Computed values

(311)-oriented Fe$_{5}$Pd$_{7}$ surface (space group C2/m, No. 12); r²SCAN; E$_{surf}$: 1.65 J/m^2
BeSiAsP (space group Cc); derived from AMSET without the carriers' screening of phonons (r²SCAN's bands fitted to HSE06's, with spin-orbit coupling), and from the phonons' Boltzmann equation (r²SCAN); maximum n-type thermoelectric figure of merit at 900 K (κ$_{L}$ scaled from 300 K): 0.215
orthorhombic Cu$_{2}$ZnSiS$_{4}$; r²SCAN+rVV10; calculated Kane energy parameter of the lowest vertical band-to-band transition: 0.71 eV
PdPt4 (space group I4/m); r²SCAN (remark: the magnetic order is undecided); largest atom-resolved magnetic moment: 0.20 μB; spontaneous magnetization: 0.14 T; abs((N_↑ − N_↓)/(N_↑ + N_↓)) at E$_{F}$: 6 %; energy of the lowest non-ferromagnetic order relative to the ferromagnetic state: 0.0 meV per magnetic atom
Sc$_{2}$CoP (space group Amm2, No. 38); r²SCAN; mean atomic volume: 16.7 Å³/atom
TiTcSn$_{4}$ (space group I4/mcm, No. 140); r²SCAN; mean atomic volume: 21.2 Å³/atom
Cu2CoO4 (space group Fd-3m); r²SCAN+U, from the elastic constants; longitudinal elastic wave velocity of the polycrystalline aggregate: 6.78 km/s; polycrystalline shear wave velocity v$_{s}$: 3.33 km/s; Θ$_{D}$ (elastic): 512 K
BaPd$_{2}$S$_{4}$ (space group P2$_{1}$/m, No. 11); r²SCAN; ΔE$_{f}$: -0.82 eV per atom
ordered Ge$_{0.75}$Si$_{0.25}$O$_{2}$ (space group P3$_{2}$21, No. 154); r²SCAN; electronic contribution to the dielectric constant from r2SCAN: 2.79
Fe$_{2}$Pt$_{5}$ (space group C2/c, No. 15); r²SCAN; bulk modulus B$_{0}$: 231 GPa
AlSiCN (space group P3m1, No. 156); r²SCAN+rVV10; ΔE$_{f}$: -0.96 eV per atom
Sr$_{2}$PdAl$_{2}$ (space group C2/c, No. 15); r²SCAN; mean atomic volume: 27.1 Å³/atom
half-Heusler ScAuSn; HSE06; calculated bandgap: 0.32 eV
(110)-oriented ordered AlAs$_{0.25}$P$_{0.75}$ surface (space group P$\bar{4}$3m, No. 215); r²SCAN; E$_{surf}$: 0.99 J/m^2
MgVO3 (space group Cmcm); r²SCAN+U, with HSE06's ε∞; total (electronic + ionic) dielectric constant: 5.9
ordered Mg$_{0.25}$Zn$_{0.75}$O (space group Pmn2$_{1}$, No. 31); r²SCAN+rVV10; magnetic moment: 0.00 μ_B/atom
TiV$_{2}$Cr (space group Immm, No. 71); r²SCAN; magnetic moment: 0.00 μ_B/atom
ScNbN2 (space group P63/mmc); r²SCAN; density: 6.38 g/cm³; energy above the convex hull of competing phases: -107 meV atom⁻¹; cohesive energy (E$_{coh}$): 6.87 eV per atom
AgMg$_{2}$InTe$_{4}$ (space group I$\bar{4}$2m, No. 121); HSE06; mean atomic volume: 34.0 Å³/atom
CsCr$_{2}$Se$_{4}$ (space group P2/m, No. 10); r²SCAN+DMFT at 600 K with a fixed double counting, paramagnetic, with an assumed rate for phonons (remark: sensitive to the assumed scattering); DMFT Seebeck coefficient at 600 K: -32.7 uV/K
Ni3Ti-type TiPt$_{3}$; r²SCAN; mean atomic volume: 15.1 Å³/atom; vs experiment: TiPt3 (P-3m1): volume = 14.61 Å³/atom (diffraction)
Ce2FeO5 (space group Pnma); HSE06; calculated bandgap: 0.34 eV
(001)-oriented YAgIn$_{2}$ surface (space group I4/mmm, No. 139); r²SCAN; E$_{surf}$: 0.94 J/m^2
Gd$_{2}$PdP$_{2}$ (space group P6$_{3}$/mmc, No. 194); r²SCAN (remark: the magnetic order is undecided); largest atom-resolved magnetic moment: 7.03 μB; spontaneous magnetization: 1.57 T; abs((N_↑ − N_↓)/(N_↑ + N_↓)) at E$_{F}$: 54 %; energy of the lowest non-ferromagnetic order relative to the ferromagnetic state: 2 meV per magnetic atom